HSE06@PBE predicts that trigonal ordered WS1.75Se0.25 [P3m1, no. 156] (pressure: 2 GPa) has a theoretical band-gap energy of 1.07 eV.

DFT (PBE) predicts that hexagonal nickel chromium phosphide NiCrP [P-62m, no. 189] has a theoretical band-gap energy of 0.00 eV.

DFT (PBE) predicts that hexagonal tungsten vanadium sulfide W3VS8 [P-6m2, no. 187] has a theoretical band-gap energy of 0.00 eV.

revPBE+D3(BJ) gives cubic intermetallic Li3Pb [Fm-3m, no. 225] (in the Li3Ge lattice) a theoretical band-gap energy of 0.00 eV.

HSE06@PBE gives rhombohedral LiBS2 [R3m, no. 160] a theoretical band-gap energy of 2.01 eV.

DFT (PBEsol) gives trigonal chromium titanium tantalum nitride CrTiTaN3 [P-3m1, no. 164] a theoretical band-gap energy of 0.00 eV.

optB86b-vdW gives trigonal cobalt iridium silicide CoIr2Si6 [P-3m1, no. 164] (uniaxial strain ∥ [1-100]: +2%, transverse dimensions constant) a theoretical band-gap energy of 0.00 eV.

PBE0@PBE predicts that cubic perovskite SrSnO3 (in the BaSnO3 lattice) has a theoretical band-gap energy of 3.28 eV. Measurements on unstrained SrSnO3 (Pnma) find a band gap of 3.9 eV (powder, 295 K, UV-Vis-NIR reflectance).

GW (G0W0 from PBE) gives B1 YN a theoretical band-gap energy of 0.52 eV. Experimentally, it has a band gap of 1.5 eV.

DFT-LDA gives trigonal ordered ZrS0.5Se0.75Te0.75 [P3m1, no. 156] a theoretical band-gap energy of 0.00 eV.

HSE06@PBE gives triclinic La3CI5 [P-1, no. 2] a theoretical band-gap energy of 0.50 eV.

DFT (PBE) predicts that orthorhombic indium aluminum antimonide InAl2Sb3 [Imm2, no. 44] has a theoretical band-gap energy of 0.58 eV.

mBJ gives tetragonal indium lead niobium oxide InPb2NbO6 [P4/mmm, no. 123] a theoretical band-gap energy of 1.58 eV.

DFT (PBE) gives orthorhombic lead strontium titanium oxide PbSrTi2O6 [Amm2, no. 38] a theoretical band-gap energy of 2.26 eV. As measured, Pb0.5Sr0.5TiO3 (alloy) has an optical gap of 3.55 eV (film).

HSE06@PBE gives monoclinic indium telluride InTe [C2/m, no. 12] (remark: doubtful: the step to a band edge, which was taken from another method's bands, may not hold here) a theoretical band-gap energy of 0.47 eV. In the lab, InTe (tetragonal TlSe-type, I4/mcm) shows a band gap of 0.4 eV (77 K, scanning tunnelling spectroscopy).

PBE+D3 gives InAlC [F-43m] a theoretical band-gap energy of 0.00 eV.